First-principles data

CdI2-type Br2Co; r2SCANh, Reuss's bound, as under hydrostatic pressure; incompressibility 11 GPa; vs measured: bulk modulus = 24.9 GPa
xenotime O4PTm; r2SCAN meta-GGA; incompressibility 166 GPa; vs measured: bulk modulus = 144 GPa (zircon, 300 K, high-pressure XRD)